DFT results

Ca3SbBrCl2 (P4/mmm) / BLYP / elastic constant C33: 70.64 GPa / elastic constant C44: 15.58 GPa / Poisson's ratio (Hill average): 0.233 / longitudinal speed of sound in a polycrystal: 4.452 km/s / transverse speed of sound in a polycrystal: 2.626 km/s / elastic Debye temperature: 270.5 K
ordered ScAs0.5Sb0.5 (P6_3/mmc, no. 194) / DFT (r2SCAN) / elastic constant C33: 140.6 GPa / elastic constant C44: 68.78 GPa / Poisson's ratio (Hill average): 0.242 / longitudinal speed of sound in a polycrystal: 5.343 km/s / transverse speed of sound in a polycrystal: 3.117 km/s / elastic Debye temperature: 361.3 K
Co4MgIn3 intermetallic (P4/mmm, no. 123) / DFT-PBEsol / elastic constant C33: 206.0 GPa / elastic constant C44: 96.22 GPa / Poisson's ratio (Hill average): 0.279 / longitudinal speed of sound in a polycrystal: 5.162 km/s / transverse speed of sound in a polycrystal: 2.858 km/s / elastic Debye temperature: 391.5 K
TiNbN (P4/nmm), on the lattice of ZrNbN / DFT (r2SCAN) / elastic constant C33: 283.8 GPa / elastic constant C44: 69.23 GPa / Poisson's ratio (Hill average): 0.280 / longitudinal speed of sound in a polycrystal: 5.878 km/s / transverse speed of sound in a polycrystal: 3.247 km/s / elastic Debye temperature: 442.1 K
Ta4V5 (I4/mmm), on the lattice of Ta4Nb5 / DFT-PBEsol / elastic constant C33: 152.3 GPa / elastic constant C44: 22.57 GPa / Poisson's ratio (Hill average): 0.379 / longitudinal speed of sound in a polycrystal: 3.721 km/s / transverse speed of sound in a polycrystal: 1.645 km/s / elastic Debye temperature: 212.6 K
CaLaSeS (P4mm, no. 99) / DFT (r2SCAN) / elastic constant C33: 155.9 GPa / elastic constant C44: 27.17 GPa / Poisson's ratio (Hill average): 0.255 / longitudinal speed of sound in a polycrystal: 5.074 km/s / transverse speed of sound in a polycrystal: 2.908 km/s / elastic Debye temperature: 324.6 K
CO2 (P42/mnm) / r²SCAN+D3(BJ) / elastic constant C33: 14.75 GPa / elastic constant C44: 8.46 GPa / Poisson's ratio (Hill average): 0.284; vs measured: CO2 (Pa-3): Poisson's ratio = 0.26 (80 K)
Fr2TiH6 (francium titanium hydride) (P-3m1, no. 164), constrained to the Fr2HfH6 lattice / DFT (r2SCAN) / elastic constant C33: 12.63 GPa / elastic constant C44: 6.25 GPa / Poisson's ratio (Hill average): 0.235 / longitudinal speed of sound in a polycrystal: 2.050 km/s / transverse speed of sound in a polycrystal: 1.207 km/s / elastic Debye temperature: 144.7 K